{"compound": "CsGdTe₄", "space_group": "P4/nbm", "method": "CHGNet 0.3.0+D3(BJ) (machine-learned potential)", "volume [Å³/atom]": 35.5}
{"compound": "Hf3NbN4", "space_group": "R-3m", "method": "DFT (PBEsol)", "volume [Å³/atom]": 11.2}
{"compound": "BeMg3S4", "space_group": "I-42m", "method": "MACE-MPA-0 (machine-learned potential)", "volume [Å³/atom]": 20.7}
{"compound": "delafossite CuAlO2", "space_group": "R-3m", "measured": "volume 10.04 Å³/atom (diffraction)", "method": "DFT (PBEsol)", "volume [Å³/atom]": 9.9}
{"compound": "Bi₅SbSe₂Te₇", "space_group": "Cm", "method": "HSE06+D3", "volume [Å³/atom]": 32.9}
{"compound": "VCoSi", "space_group": "F4̄3m", "measured": "VCoSi (Pnma): volume 12.23 Å³/atom (293 K, diffraction)", "method": "DFT (PBEsol)", "volume [Å³/atom]": 12.8}
{"compound": "Hf₂RuRh", "space_group": "P4/mmm", "method": "vdW-DF3-opt2", "volume [Å³/atom]": 16.8}
{"compound": "inverse perovskite Ba₃PbO", "measured": "volume 32.54 Å³/atom (diffraction)", "method": "WC", "volume [Å³/atom]": 32.1}
{"compound": "ordered Ba₀.₅Sr₀.₂₅Ca₀.₂₅Se₀.₂₅S₀.₇₅", "space_group": "Pm", "method": "DFT (PBEsol)", "volume [Å³/atom]": 28.8}
{"compound": "Y₂Lu₂As₂SbBi", "space_group": "P2/m", "method": "DFT (PBEsol)", "volume [Å³/atom]": 25.7}
{"compound": "anti-Ruddlesden-Popper Sr₄Sb₂O", "space_group": "I4/mmm", "method": "DFT (PBEsol)", "volume [Å³/atom]": 29.8}
{"compound": "B2 NiAl", "measured": "volume 11.96 Å³/atom (diffraction)", "method": "EAM (force field)", "volume [Å³/atom]": 13.3}
{"compound": "CaPb2SnTe4", "space_group": "P4/mmm", "method": "PET-MAD-S 1.6 (machine-learned potential)", "volume [Å³/atom]": 33.9}
{"compound": "LaYSbO4I", "space_group": "I4/mmm", "method": "HSE06 hybrid DFT", "volume [Å³/atom]": 18.3}
{"compound": "SrMo4W2S8", "space_group": "P-1", "method": "MACE-MPA-0 (machine-learned potential)", "volume [Å³/atom]": 19.2}
{"compound": "AuF₂", "space_group": "Cmce", "method": "HSE06+D3(BJ)", "volume [Å³/atom]": 16.2}
{"compound": "ordered CsLiSe₀.₂₅S₀.₇₅", "space_group": "Cm", "method": "PET-MAD-S 1.6 (machine-learned potential)", "volume [Å³/atom]": 36.1}
{"compound": "HgZn₂S₃", "space_group": "P2₁", "method": "Stillinger-Weber (force field)", "volume [Å³/atom]": 21.5}
{"compound": "AgCuSnTe3", "space_group": "P21/m", "method": "DFT (PBEsol)", "volume [Å³/atom]": 25.3}
{"compound": "PtAg₅", "space_group": "P4/mmm", "method": "DFT (PBEsol)", "volume [Å³/atom]": 16.3}
{"compound": "WNi3", "space_group": "P63/mmc", "method": "MEAM (force field)", "volume [Å³/atom]": 11.8}
{"compound": "TaMo₅W₃", "space_group": "Imm2", "method": "r2SCAN meta-GGA", "volume [Å³/atom]": 16.0}
{"compound": "ScAg₃As₂O₈", "space_group": "C2/m", "method": "HSE06 hybrid DFT", "volume [Å³/atom]": 13.6}
{"compound": "ordered Hf₀.₈Zr₀.₂C", "space_group": "I4/mmm", "method": "r2SCAN meta-GGA", "volume [Å³/atom]": 12.6}